Calculated properties

WGeSi (I4mm)
functional: SevenNet-l3i5 (machine-learned potential)
cell volume per atom: 14.5 Å³/atom

TiO2(B) (C2/m), +0.8% biaxial strain in the (001) plane
functional: GFN1-xTB (tight binding)
cell volume per atom: 10.7 Å³/atom
expt.: unstrained TiO2 (P42/mnm): volume = 10.38 Å³/atom (diffraction)

Cu2NiPb (Fm-3m, cubic)
functional: SevenNet-l3i5 (machine-learned potential)
cell volume per atom: 15.0 Å³/atom

B2 MgAg (Pm-3m)
functional: AM05
cell volume per atom: 17.7 Å³/atom
expt.: volume = 18.16 Å³/atom (diffraction)

w-AlN, +3% uniaxial strain along [11-20]
functional: DFT-PBEsol
cell volume per atom: 10.6 Å³/atom
expt.: unstrained AlN (P63mc): volume = 10.43 Å³/atom (diffraction)

Nb2O5 (Pmmn, orthorhombic)
functional: DFT-PBEsol
cell volume per atom: 13.9 Å³/atom
expt.: Nb2O5 (C2/c): volume = 11.91 Å³/atom (diffraction)

h-WO3 (P6/mmm, hexagonal), -1% uniaxial strain along [11-20]
functional: MACE-MPA-0 (machine-learned potential)
cell volume per atom: 15.6 Å³/atom
expt.: unstrained WO3 (P6/mmm): volume = 14.99 Å³/atom (diffraction)

γ-TiAl (P4/mmm)
functional: DFT-PBEsol
cell volume per atom: 15.8 Å³/atom

Sn4Se3S (Pm-3m, cubic)
functional: DFT-PBEsol
cell volume per atom: 25.6 Å³/atom

Ru3IrO8 (C2/m, monoclinic), +0.75% biaxial strain in the (001) plane
functional: BLYP
cell volume per atom: 11.2 Å³/atom

defect chalcopyrite CdGa2Se4 (I-4, tetragonal)
functional: MACE-MPA-0 (machine-learned potential)
cell volume per atom: 27.3 Å³/atom
expt.: volume = 25.28 Å³/atom (diffraction)

WAl2 (Fm-3m, cubic)
functional: DFT-PBE
cell volume per atom: 19.0 Å³/atom

YZrPt4 (F-43m), at 15 GPa
functional: PET-OMat-S (machine-learned potential)
cell volume per atom: 17.0 Å³/atom

CaPd5 (P6/mmm)
functional: DFT-r2SCAN
cell volume per atom: 17.9 Å³/atom
expt.: volume = 16.15 Å³/atom (diffraction)

Ti4In2BO (P-3m1, trigonal)
functional: MACE-MPA-0 (machine-learned potential)
cell volume per atom: 15.3 Å³/atom

rock-salt NaI, +0.8% biaxial strain in the (110) plane
functional: DFT (LDA)
cell volume per atom: 30.8 Å³/atom
expt.: unstrained NaI (Fm-3m): volume = 33.90 Å³/atom (diffraction)

PdNi3Ge4 (Pm, monoclinic)
functional: DFT-PBE
cell volume per atom: 14.7 Å³/atom

Nb5Mn5Si6 (P31m, trigonal)
functional: DFT-r2SCAN
remark: doubtful
cell volume per atom: 14.7 Å³/atom

PbSrZr2O6 (Fm-3m)
functional: SevenNet-0 (machine-learned potential)
cell volume per atom: 14.9 Å³/atom

InNaO (P4/mmm)
functional: DFT-PBEsol
cell volume per atom: 16.6 Å³/atom

SnSi7 (Amm2, orthorhombic), +2% biaxial strain in the (001) plane
functional: DFT-PBEsol
cell volume per atom: 22.1 Å³/atom

In2Ga3Sb5 (R3m, rhombohedral)
functional: SevenNet-l3i5 (machine-learned potential)
cell volume per atom: 32.7 Å³/atom

fluoroperovskite CsCaF3
functional: PET-OMat-S (machine-learned potential)
cell volume per atom: 19.2 Å³/atom

PtSi (Pm-3m, cubic)
functional: rVV10
cell volume per atom: 15.1 Å³/atom
expt.: PtSi (Pnma): volume = 14.95 Å³/atom (diffraction)